| Crystal | Symmetry | Case | Method | Remark | Result | experiment |
|---|---|---|---|---|---|---|
| cubic perovskite TiSrO3 | - | Ta atom occupying a Ti lattice site (Ta_Ti), sublattice concentration 1/7 | rev-vdW-DF2 | doubtful | M_tot per cell 0.309 μ_B; maximum local spin moment 0.046 μ_B | - |
| trigonal SnGe2SeTe2 | P3m1, No. 156 | (11-20) slab, film 4.2 angstroms in thickness | HSE06 | - | electron affinity χ 3.8 eV | - |
| orthorhombic InScN2 | Pmm2, No. 25 | Pb atom occupying an In lattice site (Pb_In) (site 1 of 3), sublattice concentration 1/6 | PBEsol | - | ΔE_sub 2.3 eV | - |
| scotlandite (PbSO3) | - | (010) slab, film 10.6 angstroms in thickness | PBE | doubtful: it includes the strain energy of another functional's geometry | surface energy per unit area 0.3 J m-2 | - |
| beta-Co | - | - | PBE | - | mean density of states in a window of roughly ±0.4 eV centred on EF 1.086 states/eV per atom; spin polarization around the Fermi energy -65.00 %; maximum local spin moment 1.607 μ_B | Co (cubic close-packed (fcc), nanocrystalline, Fm-3m): ordered moment = 1.8 μB (film, 21.6 nm, for Co, 300 K, SQUID magnetometry) |
| monoclinic Cd6Te2S3Se | Cm, No. 8 | - | vdW-DF | - | formation energy per atom -0.6 eV atom⁻¹ | - |
| hexagonal GaS | P6_3mc, No. 186 | - | r²SCAN+D3(BJ) | - | conduction-band effective mass 0.51 m₀ | - |
| cubic Cd3Na2Se4 | P-43m, No. 215 | - | LDA | doubtful: it includes the strain energy of another functional's geometry | formation energy per atom -0.7 eV atom⁻¹ | - |
| h-MgO | P63/mmc | (11-20) surface, 10.5 Å film | PBEsol | - | average nearest-neighbor distance 1.994 Å; film thickness t from the outermost nuclear positions 8.739 Å; shortest interatomic distance d_min 1.971 Å | - |
| cubic Zr4Sr3BaO12 | Im-3m, No. 229 | - | PBE | - | volumetric mass density 5.417 g/cm3; average nearest-neighbor distance 2.265 Å; a-axis length 8.372 Å; mean bond length at the Ba site for 12-fold coordination 2.976 Å; mean bond length at the Sr site for 12-fold coordination 2.954 Å | - |
| MgCd2Zn3O6 | C2 | - | MACE-MPA-0 (machine-learned potential) | - | formation energy per atom -1.6 eV atom⁻¹ | - |
| triclinic TiNa4O4 | P-1, No. 2 | - | PBEsol | - | atomic volume 14 A^3/atom | - |
| Si7Ge | R3 | - | GFN1-xTB (tight binding) | - | atomic volume 20 A^3/atom | - |
| WGeSi | Cm | - | r2SCAN | - | mean density of states in a window of roughly ±0.4 eV centred on EF 0.155 states/eV per atom | - |
| monoclinic Ag5Li2 | C2/m, No. 12 | (100) slab, film 4.9 angstroms in thickness | PBE | - | WF 4.1 eV | - |
| InAs | - | neutral native As interstitial (As_i), 32-site supercell, μ_As at the As-rich limit | PET-OMat-S (machine-learned potential) | - | E_form 2.3 eV | - |
| Fe2CoNi | Pmmm | - | EAM (force field) | - | bulk modulus B0 140 GPa | - |
| rutile GeO2 | P42/mnm | neutral H interstitial, 24-atom cell | RPBE | - | theoretical maximum gap around the Fermi energy 1.890 eV; theoretical energy gap between occupied and unoccupied states 0.000 eV | undoped GeO2 (rutile, P42/mnm): band gap = 4.68 eV |
| beta-MoGe2 | - | (001) slab, film 12.3 angstroms in thickness | PBEsol | - | WF 4.4 eV | - |
| monoclinic Ni2CoRuGe4 | Pm, No. 6 | - | PBEsol | - | a-axis length 8.216 Å; b 3.175 Å; unit cell dimension c 8.254 Å | - |
| polar orthorhombic ZrO2 | - | - | rigid-ion Morse (force field) | - | atomic volume 11 A^3/atom | volume = 11.28 Å³/atom (diffraction) |
| monoclinic Li3PSeS3 | Cm, No. 8 | Br atom occupying a Se lattice site (Br_Se), sublattice concentration 1/8 | r2SCAN | - | M_tot per cell 1 μ_B; maximum local spin moment 0.225 μ_B | - |
| monoclinic WNbSe4 | Pm, No. 6 | - | LDA | - | theoretical Eg 0.0 eV | - |
| Si3N4 | - | (0001)-oriented film, thickness ~7 Å, P replacing the outermost N atoms | PBE | - | ionization potential 5.9 eV | - |